Simulation summary

| Crystal | Symmetry | Case | Method | V/N [Å^3/atom] | experiment |
|---|---|---|---|---|---|
| CaAl2Bi2 | R-3m, rhombohedral | - | r²SCAN | 30 | - |
| magnesium orthosilicate | I-42d, tetragonal | under 1.5 GPa | rigid-ion Morse (force field) | 11 | Mg2SiO4 (Pnma) at ambient pressure: volume 10.36 Å³/atom (295 K, diffraction) |
| L12 NiAu3 | - | - | PBEsol | 15 | - |
| Y2GeMoO8 | I-4, tetragonal | - | CHGNet 0.3.0+D3(BJ) (machine-learned potential) | 12 | - |